At the GGA-PBEsol level, GaTi3 (Pm-3n) shows a volume of 16 Å³ per atom. In the lab, GaTi3 (P63/mmc) shows a volume of 16.54 Å³/atom (diffraction).
According to GGA-PBEsol, Cu4W (I4/m) has a volume of 12 Å³ per atom.
At the r²SCAN level, Al2AgNaS4 (I-4) (-2% biaxial strain in the (001) plane) shows a volume of 22 Å³ per atom.
At the GGA-PBEsol level, AlInMgTe4 (I-4) (+2% uniaxial strain along [100]) shows a volume of 33 Å³ per atom.
At the r²SCAN+D3(BJ) level, SeIBr (P1) shows a volume of 37 Å³ per atom.
According to r²SCAN+rVV10, Co2MnMg (P4/mmm) has a volume of 12 Å³ per atom.
According to r²SCAN, Sn4AuCuPd4 (C2/m) has a volume of 19 Å³ per atom.
At the HSE level, Ru2SrSi2 (I4/mmm) shows a volume of 18 Å³ per atom.
According to PET-OMat-S (machine-learned potential), SrBaH3Br (C2/m) has a volume of 20 Å³ per atom.
According to r²SCAN, ZrAuGe2 (P4/mmm) has a volume of 18 Å³ per atom.
At the r²SCAN-L level, ordered Zr0.5Ti0.5As (P-3m1) shows a volume of 19 Å³ per atom.
At the rev-vdW-DF2 level, ZnMgPb3Te5 (R3m) shows a volume of 32 Å³ per atom.